Computed values

## CdInAsS [R3m], (11-20) surface
r2SCAN+rVV10 results
semilocal electron affinity: 4.76 eV
semilocal ionisation energy: 5.29 eV

## MgTeO₄ [P2/c], (010) facet
r2SCAN+rVV10 results
remark: about 0.4 eV more on a face of like energy
semilocal electron affinity: 4.84 eV
semilocal ionisation energy: 7.62 eV

## Ag2CdSnSeS3 [Cm], (111) surface
r2SCAN+rVV10 results
remark: a learned potential puts a cut that couldn't be used 0.15 J/m² lower
semilocal electron affinity: 5.23 eV
semilocal ionisation energy: 5.71 eV

## wolframite-type ScNbO4 [P2/c], (010) surface
DFT-r2SCAN results
semilocal electron affinity: 3.22 eV
semilocal ionisation energy: 7.28 eV

## SiSe [Cmc2₁], (010) facet
r2SCAN+rVV10 results
semilocal electron affinity: 4.03 eV
semilocal ionisation energy: 4.87 eV

## MgBeSe2 [I-42d], (110) surface
r2SCAN+rVV10 results
semilocal electron affinity: 3.05 eV
semilocal ionisation energy: 6.22 eV

## Cd₂Zn₂TeSe₃ [C2], (111̄) facet
r2SCAN+rVV10 results
semilocal electron affinity: 4.40 eV
semilocal ionisation energy: 5.74 eV

## Y2O2Se [P-3m1], (01-11) surface
r2SCAN+rVV10 results
semilocal electron affinity: 2.61 eV
semilocal ionisation energy: 5.15 eV

## BiGaO₃ [Pcca], (010) facet
DFT-r2SCAN results
semilocal electron affinity: 2.44 eV
semilocal ionisation energy: 4.82 eV

## AgCdInS₃ [Cm], (010) facet
r2SCAN+rVV10 results
semilocal electron affinity: 5.00 eV
semilocal ionisation energy: 5.63 eV

## MgMn₂SnO₆ [R3], (21̄1̄6) facet
r2SCAN+U+rVV10 results
remark: from the mean of two faces 0.4 eV apart; a learned potential puts a cut that couldn't be used 0.29 J/m² lower
semilocal electron affinity: 4.85 eV
semilocal ionisation energy: 5.59 eV

## NaTbSe2 [I41/amd], (100) surface
r2SCAN+rVV10 results
remark: 4f levels left out
semilocal electron affinity: 3.15 eV
semilocal ionisation energy: 5.13 eV

## Zn₃BeSe₄ [P4̄3m], (110) facet
r2SCAN+rVV10 results
semilocal electron affinity: 3.42 eV
semilocal ionisation energy: 6.01 eV

## Bi₂GeTe₄ [R3̄m], (0001) facet
r2SCAN+rVV10 results
semilocal electron affinity: 4.23 eV
semilocal ionisation energy: 4.76 eV

## SrAu₂O₄ [I4₁/a], (121) facet
r2SCAN+rVV10 results
remark: about 0.4 eV more on a face of like energy
semilocal electron affinity: 4.05 eV
semilocal ionisation energy: 6.01 eV

## Nd₂TeS₂ [P3̄m1], (0001) facet
r2SCAN+rVV10 results
remark: about 0.8 eV less on a face of like energy; 4f levels left out
semilocal electron affinity: 4.10 eV
semilocal ionisation energy: 5.92 eV

## Os₂Si₃ [P4̄c2], (112) facet
r2SCAN+rVV10 results
remark: a learned potential puts a cut that couldn't be used 0.25 J/m² lower; the crystal distorts in a learned potential
semilocal electron affinity: 4.47 eV
semilocal ionisation energy: 5.30 eV

## Ca2Ga2O5 [Ima2], (010) surface
r2SCAN+rVV10 results
remark: about 1.1 eV less on a face of like energy
semilocal electron affinity: 3.56 eV
semilocal ionisation energy: 6.56 eV

## CaSnO₃ [R3̄], (0001) facet
DFT-r2SCAN results
semilocal electron affinity: 0.61 eV
semilocal ionisation energy: 4.46 eV
experiment: CaSnO3 (Pnma): ionisation energy = 8.305 eV (film, 12 nm, in situ UPS)

## BiSbS3 [Pnma], (100) surface
r2SCAN+rVV10 results
semilocal electron affinity: 4.32 eV
semilocal ionisation energy: 5.57 eV

## 2H-BaNiO₃ [P6₃/mmc], (101̄0) facet
r2SCAN+rVV10 results
semilocal electron affinity: 2.45 eV
semilocal ionisation energy: 4.08 eV

## BaZrO3 [I4/mcm], (001) surface
r2SCAN+rVV10 results
remark: from the mean of two faces 1.7 eV apart
semilocal electron affinity: 1.13 eV
semilocal ionisation energy: 4.89 eV

## Bi₃RuO₇ [C222₁], (001) facet
r2SCAN+rVV10 results
remark: from the mean of two faces 1.0 eV apart; about 0.7 eV more on a face of like energy
semilocal electron affinity: 4.50 eV
semilocal ionisation energy: 4.82 eV

## Cu₂BeGeTe₄ [I4̄], (100) facet
r2SCAN+rVV10 results
semilocal electron affinity: 4.20 eV